We ran r²SCAN on HoRu2Sn2 (I4/mmm) (remark: doubtful: it includes the strain energy of another functional's geometry) and found that its formation energy is -0.3 eV atom⁻¹.
When MgZn$_3$O$_4$ (Pm, No. 6) is calculated with LDA, the calculated band gap E$_g$ is 1.2 eV. Experimentally, MgZn3O4 (alloy, P63mc) has a band gap of 3.83 eV (film, optical absorption).
We ran MACE-MPA-0 (machine-learned potential) on Cu$_2$ZnSnO$_4$ (I-4, No. 82) and found that its formation energy is -1.1 eV atom⁻¹.
When CCr2 (P-3m1) is calculated with LDA (remark: doubtful: it includes the strain energy of another functional's geometry), the formation energy is -0.1 eV atom⁻¹.
We ran LDA on Ti$_2$Fe$_4$SnC (P4/mmm, No. 123) (at 2.5 GPa) and found that its atomic volume is 11 Å³/atom.
When GaVS$_4$ (Cmcm, No. 63) is calculated with GGA-PBEsol, the longest V bond length in the first coordination shell is 2.222 Å.
When a sheet of In2GaSb3Te9 is calculated with LDA (remark: doubtful: the gap is so narrow that the bands may be crossed or inverted), the calculated direct gap E$_g$,dir is 0.371 eV.
We ran rev-vdW-DF2 on Y$_2$Pt$_2$AsSb (R3m, No. 160) and found that its formation energy is -1.1 eV atom⁻¹.
When 2H-SiC (+0.75% shear strain between [1-100] and [0001]) is calculated with GGA-PBEsol, the harmonic average of the effective mass of holes over crystal directions is 0.721 mₑ, the energy relative to the unstrained structure is 0.272 meV per atom and the τ$_{shear}$ is 1.125 GPa. Measurements on SiC (6H, P63mc) find a hole mass of 1 m_e (p-type, Hall measurements).
When GaB5N5P (P3m1) (-2.4% biaxial strain in the (0001) plane) is calculated with GGA-PBE, the cell parameter a is 2.713 Å, the c is 14.07 Å, the density is 4.161 g/cm3, the mean NN distance is 1.615 Å, the shortest P–neighbor distance in the first coordination shell is 1.807 Å and the longest P bond length in the first coordination shell is 1.973 Å.
When HfVN$_2$ (P-6m2, No. 187) is calculated with optB88-vdW, the D(E) averaged from about 0.2 eV below to about 0.2 eV above E$_F$ is 0.473 states/eV per atom, the average v$_F$ is 3.104 10⁵ m/s, the Voigt–Reuss–Hill shear modulus is 145.6 GPa, the polycrystalline Young's modulus (Hill) is 371.0 GPa, the elastic tensor component C$_{11}$ is 482.1 GPa and the elastic tensor component C$_{12}$ is 167.9 GPa.
When AgPt$_2$YO$_4$ (I4/mmm, No. 139) is calculated with GGA-PBEsol, the density is 10.51 g/cm3, the mean NN distance is 2.039 Å, the cell parameter a is 4.025 Å, the c is 12.69 Å and the average distance from the Y site to its 8 nearest neighbors is 2.365 Å.
We ran GGA-PBE on gamma′-Fe$_4$C (Pm-3m, No. 221) and found that its density is 7.325 g/cm3, its mean NN distance is 2.038 Å, its cell parameter a is 3.765 Å and its average first-shell bond length around the Fe site is 2.402 Å.
When Al2Cu (P-3m1) is calculated with PET-OMat-S (machine-learned potential), the lowest zone-center optical phonon frequency (negative if imaginary) is 111.5 1/cm.
When ScAlO$_3$ (Cm, No. 8) (-1.6% uniaxial strain along [100]) is calculated with HSE, the calculated direct gap E$_g$,dir is 4.978 eV.
When Ti$_2$NbTa$_2$C$_5$ (R3m, No. 160) (-2% uniaxial strain along [1-100]) is calculated with PET-OMat-S (machine-learned potential), the energy relative to the unstrained structure is 5.795 meV per atom and the uniaxial stress σ (positive in tension) is -8.560 GPa.